- zirconium tin selenide ZrSn2Se6, P-on-Se substitution in a sheet, 1 in 24: r2SCAN meta-GGA calculated widest gap near the Fermi level 0.456 eV, calculated gap between filled and empty levels 0.000 eV
- Ca3BPO3 (space group P63/mmc), neutral B vacancy, 48-atom cell: r2SCAN meta-GGA calculated widest gap near the Fermi level 2.109 eV, calculated gap between filled and empty levels 0.000 eV
- beta-Y2Si2O7: mBJ calculated widest gap near the Fermi level 6.769 eV, calculated gap between filled and empty levels 6.769 eV
- rhombohedral BiAlO3 (space group R3c), Ti substituting for Bi, 1 in 8: HSE06 hybrid DFT (remark: doubtful) calculated widest gap near the Fermi level 2.877 eV
- LN-type ZnSnO3, Na-on-Sn substitution, 12.5% Na: r2SCAN meta-GGA calculated widest gap near the Fermi level 1.847 eV, calculated gap between filled and empty levels 0.000 eV [expt.: undoped ZnSnO3 (R3c): band gap = 3.4 eV]
- Ga4Al4ON7 (space group R3m), middle pair: HSE06 hybrid DFT calculated widest gap near the Fermi level 2.857 eV, calculated gap between filled and empty levels 0.000 eV
- Al2NP (space group Pmn21), neutral O interstitial, 32-atom cell: DSH calculated widest gap near the Fermi level 1.115 eV, calculated gap between filled and empty levels 1.115 eV
- Rb2PtBr2I4 (space group I4/mmm), Se-on-Br substitution, 1 in 8: HSE06 hybrid DFT (remark: doubtful: the cell's symmetry or starting geometry may have kept it from a lower structure) calculated widest gap near the Fermi level 0.943 eV, calculated gap between filled and empty levels 0.943 eV
- delafossite CuGaO2 (space group R-3m): HSE06 hybrid DFT calculated widest gap near the Fermi level 2.417 eV, calculated gap between filled and empty levels 2.417 eV [expt.: band gap = 2.55 eV (powder, optical absorption)]
- GeSi2 (space group P6_3/mmc), Ga-on-Ge substitution, 1 in 12: HSE06 hybrid DFT calculated widest gap near the Fermi level 0.369 eV, calculated gap between filled and empty levels 0.000 eV
- lithium barium arsenide LiBaAs (space group P-6m2), Y-on-Ba substitution, 1 in 8: TASK calculated widest gap near the Fermi level 0.726 eV, calculated gap between filled and empty levels 0.645 eV
- indium gallium aluminum nitride In4GaAl2N7 (space group Cm), Sn-on-In substitution (site 1 of 4), 1 in 8: r2SCAN+rVV10 calculated widest gap near the Fermi level 0.718 eV, calculated gap between filled and empty levels 0.000 eV